Simulation summary

* CrB2 (space group R-3m): r2SCAN meta-GGA shear modulus G 251 GPa, tensile modulus 582 GPa; vs experiment: CrB2 (P6/mmm): shear modulus 175 GPa (single crystal, 300 K, rectangular parallelepiped resonance), Young's modulus 540 GPa
* Heusler ScAu₂Al: DFT (PBEsol) shear modulus G 25 GPa, tensile modulus 70 GPa
* Heusler Cu₂HfAl: r2SCAN meta-GGA shear modulus G 59 GPa, tensile modulus 155 GPa
* orthorhombic calcium bismuth tantalate: r2SCAN meta-GGA shear modulus G 67 GPa, tensile modulus 159 GPa
* Mn₆FeRh (space group No. 123): r2SCAN meta-GGA shear modulus G 78 GPa, tensile modulus 191 GPa
* Mg₂NiWO₆ (space group No. 146): r2SCAN+U+rVV10 shear modulus G 87 GPa, tensile modulus 224 GPa
* Y₂Rh₃In₅ (space group No. 36): r2SCAN+rVV10 shear modulus G 28 GPa, tensile modulus 78 GPa
* Cs₂SnSb₂S₆ (space group No. 147): r2SCAN+rVV10 shear modulus G 16 GPa, tensile modulus 41 GPa